Calculated properties

[DFT (r2SCAN)] Ta5Rh (space group P4/mmm): volume = 17.2 Å³ per atom
[HSE12] Fr2RbBiH3F3 (space group Fmm2): volume = 24.6 Å³ per atom
[SevenNet-l3i5 (machine-learned potential)] LuLi5F8 (space group I-4m2): volume = 10.1 Å³ per atom
[r2SCAN+SOC] ScNbS4 (space group P2/c, #13): volume = 20.4 Å³ per atom
[DFT (PBEsol)] GaNbO4 (space group F-43m): volume = 25.0 Å³ per atom [observed: GaNbO4 (C2): volume = 12.59 Å³/atom (diffraction)]
[MACE-MPA-0 (machine-learned potential)] ZnInAsSe (space group R3m, #160), -1% (0001) biaxial strain: volume = 26.5 Å³ per atom
[SevenNet-0 (machine-learned potential)] Ba4MgCd (space group P4/mmm, #123): volume = 47.8 Å³ per atom
[DFT (PBEsol)] SrAl2Se4 (space group Cccm): volume = 26.0 Å³ per atom
[hybrid DFT (HSE06)] B2 titanium aluminide: volume = 15.8 Å³ per atom
[DFT (PBEsol)] C15 TaCr2: volume = 13.4 Å³ per atom [observed: TaCr2 (P63/mmc): volume = 14.11 Å³/atom (diffraction)]
[DFT (PBEsol)] FeSi2 (space group P4/mmm), -1% uniaxial strain along [001]: volume = 12.3 Å³ per atom [observed: unstrained FeSi2 (P4/mmm): volume = 12.47 Å³/atom (diffraction)]
[DFT (PBEsol)] Ga3AlP2Sb2 (space group P3m1, #156): volume = 24.3 Å³ per atom
[DFT (r2SCAN)] SbTe5 (space group P2/m, #10): volume = 33.4 Å³ per atom
[r2SCAN+D3(BJ)] ScGaS3 (space group P21/m): volume = 22.5 Å³ per atom
[WC] BaAgGa (space group P4/nmm, #129): volume = 27.6 Å³ per atom
[DFT (PBEsol)] CsYHgF6 (space group P312, #149), uniaxially strained by +1% along [0001]: volume = 22.3 Å³ per atom